| formula | symmetry | case | expt. | theory | cell volume per atom [Å3/atom] |
|---|---|---|---|---|---|
| CIN | #160 | - | - | vdW-DF2 | 27.6 |
| InGaAsSb | #99 | ε_biax = +1.5% in the (001) plane | - | DFT-PBEsol | 25.6 |
| Cr2Ni5Pt | #139 | - | - | DFT-PBEsol | 11.4 |
| KAg2Cu3P2 | #166 | - | - | PET-OMAD-S (machine-learned potential) | 18.6 |
| BaSrGa | #216 | - | - | DFT-PBEsol | 40.1 |
| potassium hydrosulfide (KHS) | #11 | ε_biax = +2.4% in the (001) plane | - | PBEsol+D3 | 22.6 |
| Ba2AlBiO6 | #225 | - | - | vdW-DF2 | 14.7 |
| LaHfGe | #69 | - | - | hybrid DFT (HSE06) | 25.4 |
| K2Cd2F4BrCl | #107 | - | - | SevenNet-0 (machine-learned potential) | 23.7 |
| BaCu3O4 | #65 | ε_biax = +1% in the (010) plane | unstrained BaCu3O4 (Cmmm): volume = 14.80 Å³/atom (diffraction) | PET-OMat-S (machine-learned potential) | 15.8 |
| TiPt2Ge3 | Pm | - | - | DFT (r2SCAN) | 16.9 |
| Ba2ZrSnO6 | #225 | - | - | LAK | 14.8 |